DFT results

HSE predicts that Ga2GeTe (I-42d) has a theoretical E_gap of 1.03 eV. HSE predicts that SiGe3O8 (P-4) (+2.4% biaxial strain in the (001) plane) has a lowest optical-branch frequency at the BZ center (negative for an imaginary mode) of 33.84 cm^-1. GGA-PBEsol predicts that Ru5Al (P-62m) (fixed Cu5Al cell) has a DOS near E_F (about ±0.2 eV) of 1.061 states/eV per atom, a direction-averaged ω_p of 5.019 eV, a free-carrier plasma energy in the ab plane of 5.122 eV, a Drude plasma energy ħω_p along the c axis of 4.806 eV, a (ρλ)_avg over directions of 7.499 10⁻¹⁶ Ω m² and a product of resistivity and electron mean free path in the ab plane of 7.434 10⁻¹⁶ Ω m². BEEF-vdW gives SrMgCuZn (R3m) a volume per atom of 25.0 A^3/atom. r²SCAN+SOC predicts that NbCrN (P4/nmm) (-1% axial strain in the [001] direction) has a volume per atom of 11.0 A^3/atom. Experiment gives unstrained NbCrN (P4/nmm) a volume of 11.36 Å³/atom (diffraction). WC predicts that Zn3AsBrCl2 (Pm) has a volume per atom of 25.3 A^3/atom. GAM gives MoTi5C4Si2 (P3m1) a DOS near E_F (about ±0.4 eV) of 0.312 states/eV per atom. MACE-MPA-0 (machine-learned potential) gives MnPd2Pt (P4/mmm) a lowest optical-branch frequency at the BZ center (negative for an imaginary mode) of 111.3 cm^-1. HSE gives Sc2Ru3Pt (R-3m) a C33 of 324.2 GPa, a C44 of 91.45 GPa, a Hill-averaged Poisson ratio of 0.340, a longitudinal sound velocity v_l (polycrystalline) of 5.508 km s⁻¹, a polycrystalline transverse sound velocity of 2.715 km s⁻¹ and a Debye temperature Θ_D from the average sound velocity of 357.9 K. GW (G0W0@r²SCAN) gives Sr4TeSe3 (R-3m) a theoretical smallest direct gap of 3.801 eV. r²SCAN gives YScC (P2/m) a lowest optical-branch frequency at the BZ center (negative for an imaginary mode) of 123.2 cm^-1. GGA-PBEsol gives Ta2WGeSi5 (C2) a Debye temperature Θ_D from the average sound velocity of 528.4 K. r²SCAN0 gives CsMgBeCl5 (P1) a mixing energy relative to CsBe2Cl5 and CsMg2Cl5 in the C2 structure of -3.581 meV/atom. GGA-PBEsol gives Cu2InAlO4 (P2/m) a hole conductivity effective mass (directional harmonic mean) of 1.126 m₀, a modulus of rigidity (Hill average) of 55.25 GPa, a Young's modulus E in the Hill approximation of 148.2 GPa, a Hill-averaged Poisson ratio of 0.341 and a longitudinal sound velocity v_l (polycrystalline) of 6.231 km s⁻¹. GGA-PBEsol predicts that Ca2Sn3Al (Cm) has a lowest optical-branch frequency at the BZ center (negative for an imaginary mode) of 60.43 cm^-1. r²SCAN gives InGa5B2Sb8 (R3m) (-3% uniaxial strain along [11-20], other dimensions held) (remark: without LO-TO splitting) a highest optical phonon frequency at Γ of 552 cm^-1. HSE12 predicts that Co2NiGe2 (R3m) (at a pressure of 4 GPa) has a volume per atom of 11.3 A^3/atom. N12 predicts that CdHg6Se5Te2 (R3m) (remark: without LO-TO splitting) has a highest optical phonon frequency at Γ of 181 cm^-1. HSE gives VCoSi (F-43m) a unit-cell parameter a of 5.349 Å, a calculated density of 5.987 g/cm³, an avg. NN distance r_NN of 2.316 Å and an average distance between Si and its 4 nearest neighbours of 2.316 Å. r²SCAN gives FePtNi10 (C2/m) (-2.4% axial strain in the [010] direction) (remark: without LO-TO splitting) a highest optical phonon frequency at Γ of 294 cm^-1. HSE predicts that Zr2RuIn (P4/mmm) (at a pressure of 4 GPa) has a volume per atom of 19.2 A^3/atom. PET-OMAD-S (machine-learned potential) predicts that stannite Ag2CdGeSe4 has a C44 of 20.02 GPa, a Hill-averaged Poisson ratio of 0.377, a longitudinal sound velocity v_l (polycrystalline) of 3.545 km s⁻¹, a polycrystalline transverse sound velocity of 1.577 km s⁻¹ and a Debye temperature Θ_D from the average sound velocity of 179.6 K. PET-OMat-S (machine-learned potential) gives Mn2Mo (I4/mmm) a bulk modulus B of 165 GPa. PET-OMAD-S+D3(BJ) (machine-learned potential) gives CsRb2Mg3H9 (R3m) a volume per atom of 14.3 A^3/atom.